First-principles data

- rock-salt ThS: r2SCAN0 atomic volume 23.2 A^3/atom; vs experiment: volume 22.93 Å³/atom (diffraction)
- Rh2Si (space group Pnma, #62): BEEF-vdW atomic volume 13.6 A^3/atom